First-principles data

Formula; Symmetry; System; Method; Remark; Result; experimental value
GeSb2Se2Te2; R3m; two-dimensional structure, 1 ML; r2SCAN meta-GGA; doubtful: it includes the strain energy of another functional's geometry; formation energy -0.1 eV per atom; -
(11-20)-oriented SrMg2Bi2 surface; P-3m1; film thickness 4.8 Å; HSE06@PBE; -; theoretical smallest direct gap 1.753 eV; -
(11-20)-oriented InGaS3 surface; R3c; film thickness 12.7 Å; WC; doubtful: the cells may differ in a second way, such as a distortion that only some of them made, so their differences needn't come from the stated change; electron affinity 5.2 eV; -
(001)-oriented B33 ZrNi surface; Cmcm; film thickness 10.0 Å; r2SCAN meta-GGA; -; density of states within about 0.2 eV of the Fermi level 0.770 states/eV per atom; -
Ga6SeS5; -; two-dimensional structure; DFT (PBE); -; theoretical band gap 2.2 eV; -
Bi4Sb2Te9; C2/m; two-dimensional structure, number of layers: 2; r2SCAN+D3(BJ); -; ionization potential 5.1 eV; -
As2Te3; -; two-dimensional structure; DFT-LDA; -; ionization potential 5.0 eV; -
InAlO3; P63/mmc; neutral In_i defect, 30-atom host supercell; DFT (PBE); -; "net spin moment of the cell 0.946 μB; largest spin moment on one atom 0.534 μB"; -
(11-20)-oriented SrIn2SbP surface; P63mc; film thickness 6.6 Å; DFT (PBEsol); -; work function 4.0 eV; -
(001)-oriented Ti2Pd3 surface; Cmcm; film thickness 9.3 Å; DFT (PBEsol); -; density of states within about 0.2 eV of the Fermi level 0.961 states/eV per atom; -
Ti3PtSi4; Pm; -; r2SCAN meta-GGA; doubtful: it includes the strain energy of another functional's geometry; formation energy -0.6 eV per atom; -
TaWMoS6; Cm; neutral S vacancy (site 3 of 6), 27-atom cell; rev-vdW-DF2; -; "mean outward shift of the defect site's first shell of neighbours -0.012 Å; largest shift of a host atom 0.074 Å"; -
NaCrSe2; R-3m; Mg_Na defect, 1/7 substitution; DFT (PBE); doubtful: it includes the strain energy of another functional's geometry; substitution energy 0.7 eV; -
Ta2Mo8Ge3Si3; C2; -; PET-OMat-S (machine-learned potential); -; "shear modulus (Hill average) 101.1 GPa; Young's modulus (Hill average) 261.4 GPa; highest zone-centre vibration of the computed cell 412.4 cm⁻¹; Poisson's ratio (Hill average) 0.293; longitudinal speed of sound in a polycrystal 5.941 km/s; transverse speed of sound in a polycrystal 3.215 km/s"; -
Ca2Y2CAs2; P-6m2; -; DFT-LDA; doubtful; density of states within about 0.2 eV of the Fermi level 0.108 states/eV per atom; -
In2Te5; I4/m; -; r2SCAN meta-GGA; -; mean electron effective mass 0.30 electron masses; -
CaRuN2; R3m; -; DFT (PBE); -; density of states within about 0.4 eV of the Fermi level 0.540 states/eV per atom; -
(010)-oriented Ga3AlN4 surface; Cm; film thickness 6.3 Å; HSE06@PBE; -; theoretical smallest direct gap 3.332 eV; Ga3AlN4 (alloy, P63mc): band gap = 3.95 eV (film, 106 nm, 300 K, spectroscopic ellipsometry)
NaLiCO3; C2/m; -; DFT (PBE); -; theoretical band gap 4.5 eV; -
CdHgZnTe3; Imm2; -; DFT (PBEsol); -; theoretical band gap 0.2 eV; -
Ge3C; P-4m2; B_C defect, 1/8 substitution; DFT (PBEsol); -; "lattice constant a 3.601 Å; lattice constant c 10.47 Å; mean distance from the doped site to its 4 nearest neighbours 2.110 Å; change in volume per atom 0.638 %"; -
vacancy-ordered double perovskite Cs2HfCl6; -; -; DFT (PBEsol); -; "theoretical widest gap near the Fermi level 4.078 eV; theoretical gap between filled and empty levels 4.078 eV"; optical gap = 5.6 eV (powder, photoluminescence excitation maximum of the intrinsic 375 nm emission)
Pt3Pd2Ni3Si4; Pm; neutral Pt_Ni defect (4-fold site), vs. pure elements, 24 atoms/cell; DFT (PBE); -; formation energy -0.1 eV; -
CoCu5; P-3m1; Pd_Cu defect (site 1 of 3), 20% Pd doping; rSCAN; -; "density of states within about 0.4 eV of the Fermi level 0.517 states/eV per atom; spin polarisation near the Fermi level -40.08 %; net spin moment of the cell 2.173 μB; largest spin moment on one atom 2.056 μB"; -
chalcopyrite AgAlSe2; I-42d; (110) surface, 10.4 Å film; DFT (PBEsol); -; "mean distance to the nearest neighbour 2.418 Å; distance between the film's outermost nuclei 9.487 Å; shortest distance between two atoms 2.304 Å"; -
(11-20)-oriented AlBAsSb surface; R3m; film thickness 7.8 Å; DFT (PBE); -; theoretical smallest direct gap 0.873 eV; -
α-quartz SiO2; P3121; -; Vashishta (force field); -; volume 13 Å³ per atom; volume = 12.58 Å³/atom (diffraction)
(11-20)-oriented SnCSi6 surface; R3m; film thickness 7.5 Å; PBEsol+SOC; -; work function 4.5 eV; -
HfZr2TiSe8; P2/m; -; DFT-LDA; -; density of states within about 0.4 eV of the Fermi level 0.228 states/eV per atom; -
(110)-oriented TiNbRu2 surface; Fm-3m; film thickness 6.6 Å; DFT (PBE); -; work function 4.5 eV; -
PtTe2; -; P_Te defect in a sheet, 12.5% P doping; HSE06 hybrid DFT; doubtful; ionization potential 4.7 eV; -
AlBP2; P3m1; -; DFT (PBE); -; volume 16 Å³ per atom; -